At the DFT-r2SCAN level, monoclinic NaTlZnS2 in C2/m (with the lattice vectors of NaTlCdS2) shows a computed smallest direct gap of 1.728 eV.

At the MGGAC level, rhombohedral SrMg2P2O8 in R-3 shows a computed smallest direct gap of 6.917 eV.

At the HSE06+D3(BJ) level, monoclinic SiSSe in C2/m shows a computed smallest direct gap of 3.596 eV.

At the GW (G0W0@HSE06) level, hexagonal gallium(III) phosphide shows a computed smallest direct gap of 2.541 eV. In experiments on GaP (P63mc), the band gap is 2.19 eV (nanostructure, film, 10 K, photoluminescence excitation).

At the r2SCAN+D4 level, rhombohedral In2Al5P7 in R3m shows a computed smallest direct gap of 2.461 eV.

According to r2SCAN+D3(BJ), monoclinic GaTe in C2/m has a computed smallest direct gap of 1.349 eV. Measurements on it find a band gap of 1.7 eV (monoclinic).

At the r2SCAN+D3(BJ) level, tetragonal LaCu2BiO2Se2 in P4mm (under biaxial strain of +1.5% in the (100) plane) shows a computed smallest direct gap of 0.438 eV.

At the M05 level, monoclinic In2PbBr2I2 in C2/m (ε_biax = +2.4% in the (100) plane, all other strains zero) shows a computed smallest direct gap of 3.234 eV.

At the DFT-HSE06 level, trigonal GaAl2NP2 in P3m1 (under biaxial strain of +0.5% in the (0001) plane) (remark: doubtful: the cell may not be fully relaxed) shows a computed smallest direct gap of 0.885 eV.

According to r2SCANh, cubic CsYbCl3 (+2.4% [110] uniaxial strain) has a computed smallest direct gap of 2.219 eV.

At the HSE06+D3 level, PS in C2/c (at 3 GPa) shows a computed smallest direct gap of 2.636 eV.

At the DFT-HSE06 level, tetragonal LuScTa2O8 in I-4m2 shows a computed smallest direct gap of 5.748 eV.

According to r2SCAN+D3(BJ), monoclinic HfZrTiS6 in Cm (+2.4% [010] uniaxial strain, lateral dimensions fixed) has a computed smallest direct gap of 0.769 eV.

At the HSE12 level, RbMgInF4 in I4mm shows a computed smallest direct gap of 4.433 eV.

At the MVS level, ZnO (zinc(II) oxide) (under biaxial strain of -0.8% in the (11-20) plane) shows a computed smallest direct gap of 1.469 eV. Measurements on unstrained ZnO (P63mc) find a band gap of 3.24 eV (powder, diffuse reflectance).

At the GW (G0W0@HSE06) level, trigonal ordered Cd0.75Zn0.25S in P3m1 shows a computed smallest direct gap of 2.617 eV.

According to PBEsol+D3(BJ), trigonal Mg2PbS3 in P-3m1 has a computed smallest direct gap of 1.858 eV.

According to HSEsol+SOC, rhombohedral Cd7S6Se in R3m has a computed smallest direct gap of 1.417 eV.

According to DFT-r2SCAN, trigonal Sc2AlN3 in P-3m1 (under biaxial strain of -1.5% in the (0001) plane) has a computed smallest direct gap of 2.178 eV.

At the HISS level, orthorhombic Li3Cl2At in Imm2 (under biaxial strain of +1.2% in the (001) plane) shows a computed smallest direct gap of 4.660 eV.

According to DFT-HSE06, cubic perovskite potassium tantalum oxide (+1.2% shear deformation between [110] and [001]) has a computed smallest direct gap of 4.127 eV. In the lab, unstrained KTaO3 (Pm-3m) shows a smallest direct gap of 4.15 eV (295 K, spectroscopic ellipsometry).

According to DFT-HSE06, rhombohedral ordered Ga0.25Al0.75Sb0.75As0.25 in R3m has a computed smallest direct gap of 0.861 eV and a hole conductivity effective mass (directional harmonic mean) of 0.173 m0.

According to optB88-vdW, rhombohedral ordered YIn0.5Al0.5S3 in R3 has a computed smallest direct gap of 1.902 eV.

According to SOGGA, hexagonal Cd3SeTe2 in P63mc has a computed smallest direct gap of 0.299 eV.